Simulation summary

At the HSE06 level, C13H11Br2N2Sb [Cm, monoclinic] (biaxially strained by +2% in the (001) plane) (remark: doubtful) shows an average electron effective mass of 3.30 m₀.
According to MACE-MPA-0 (machine-learned potential), CsYbS2 [P6_3/mmc, hexagonal] has an elastic tensor component C44 of 12.32 GPa, a Poisson's ratio (Hill) of 0.418, a longitudinal acoustic velocity (polycrystalline average) of 2.488 km s⁻¹, a vt (polycrystal) of 0.933 km s⁻¹ and a θD from the mean sound velocity of 100.4 K.
At the PBEsol level, BaNa2GeSSe3 [Cmm2] shows a directionally averaged hole effective mass (harmonic mean) of 1.096 m₀ and a relative energy E_rel (reference: Cm ordering) of 0.970 meV per atom.
At the PBEsol level, Mg4Zr4CuPd7 [Cm, monoclinic] shows an atomic volume of 17.4 Å3/atom.
According to PBEsol, ordered Cd0.4Zn0.6Se0.6Te0.4 [R3m, rhombohedral] (1 GPa) has an atomic volume of 26.4 Å3/atom.
At the vdW-DF2 level, Cs2LiCrH6 [P-3m1, trigonal] (AFM stacking of FM (0001) layers) (remark: doubtful: it includes the strain energy of another functional's geometry) shows an energy referenced to the state obtained from a ferromagnetic (FM) initial guess of -0.12 meV per Cr atom.
According to MS-B86bl, Fe5Pt3 [C2/m] has an electronic density of states near the Fermi level (within about 0.2 eV) of 0.774 states/eV per atom, a spin polarization near EF of -54.10 % and a largest local spin magnetic moment μ_spin of 2.948 Bohr magnetons.
At the HSEsol level, ordered Rb1.5K0.5HgPb [Pm, monoclinic] shows a calculated E_gap of 0.41 eV.
According to MS-PBEl, V2CO [P6_3/mmc, hexagonal] has an electronic density of states near the Fermi level (within about 0.2 eV) of 0.572 states/eV per atom.
At the rVV10 level, C52H46O4 [P-1, triclinic] shows a distance from H to its farthest first-shell neighbor of 1.106 Å.
According to HSE06, BaMgIn3 [I-4m2, tetragonal] (uniaxial strain ∥ [100]: +1.5%) has a calculated E_gap of 0.00 eV.
According to HSE06, YAlTa2O8 [I-4, tetragonal] has a calculated minimum vertical band gap of 4.989 eV.
According to LDA, SnS [P6_3/mmc, hexagonal] has an electronic density of states near the Fermi level (within about 0.2 eV) of 0.206 states/eV per atom and an avg. Fermi velocity vF of 6.947 10⁵ m/s.
According to MN15, C4H8CuN2O4 [P2_1/c, monoclinic] (4 GPa) has a calculated E_gap of 5.42 eV.
According to PBEsol, LaFeO3 [Imma, orthorhombic] has a bulk modulus of 173 GPa. Experiment gives LaFeO3 (Pnma) a bulk modulus of 172 GPa (high-pressure diffraction).
According to r²SCAN, Zr2Si [P4/nmm, tetragonal] has an electronic density of states near the Fermi level (within about 0.2 eV) of 0.630 states/eV per atom, a Voigt–Reuss–Hill shear modulus of 64.84 GPa, an E_VRH of 165.3 GPa, an elastic tensor component C11 of 167.4 GPa, an elastic tensor component C12 of 106.0 GPa and an elastic tensor component C13 of 70.86 GPa.
According to r²SCAN, ordered Mg0.2Zn0.8O [Immm, orthorhombic] has a distance from Zn to its farthest first-shell neighbor of 2.149 Å.
According to HSE06, Y3RuPb3Ge2 [P-62m, hexagonal] has an electronic density of states near the Fermi level (within about 0.2 eV) of 0.394 states/eV per atom.
At the HSE06 level, TiCo2IrSi5 [P3m1, trigonal] (biaxially strained by -1% in the (0001) plane) shows a calculated E_gap of 0.00 eV.
At the HSE06+D3(BJ) level, Pt5S3Se6Te [P3m1] (+0.75% biaxial strain in the (0001) plane) shows a calculated E_gap of 0.00 eV.
According to N12-SX, Sc5CuSe6S2 [R3m, rhombohedral] (biaxially strained by +1% in the (0001) plane) has a calculated E_gap of 1.86 eV.
According to HSE06, Cs2InF5 [P4/mmm, tetragonal] (biaxially strained by -0.75% in the (001) plane) has a calculated E_gap of 7.04 eV.
According to SCAN+rVV10, La2TiN2Se2 [I4/mmm, tetragonal] has an atomic volume of 18.6 Å3/atom.
At the r2SCAN+rVV10 level, orthorhombic MnAl6 shows an atomic volume of 14.9 Å3/atom.
At the LAK level, FrKCuAuTe2 [P3m1, trigonal] (remark: doubtful: it includes the strain energy of another functional's geometry) shows a ΔEf of -0.72 eV atom⁻¹.
At the rev-vdW-DF2 level, orthorhombic GeSe (biaxially strained by -1.5% in the (001) plane) shows an energy relative to the unstrained structure of 1.371 meV per atom and a mean biaxial stress (tension positive) of -0.641 GPa.
At the MS0 level, ScPdCu3Ni [R3m, rhombohedral] ((0001) biaxial strain, ε∥ = +1.5%, ε⊥ = 0) shows a calculated E_gap of 0.00 eV.
According to rev-vdW-DF2, TiNb2MoS8 [Imm2] (at 0.5 GPa) has an atomic volume of 18.6 Å3/atom.
At the PBEsol level, Ga2TaPO8 [Cmmm] (at 6 GPa) shows an average electron effective mass of 0.80 m₀.
At the OFR2 level, Hf4WSe6Te4 [P3m1, trigonal] shows an electronic density of states near the Fermi level (within about 0.4 eV) of 0.306 states/eV per atom.
At the r2SCAN+D3(BJ) level, CdClI [P-1, triclinic] shows a lattice parameter a of 4.113 Å, a lattice parameter b of 6.870 Å, a lattice parameter c of 7.246 Å, a crystal density of 4.984 g/cm^3 and an average nearest-neighbor distance of 2.738 Å.
At the r²SCAN level, C18H16N2S4 [P-1, triclinic] shows a calculated E_gap of 0.75 eV.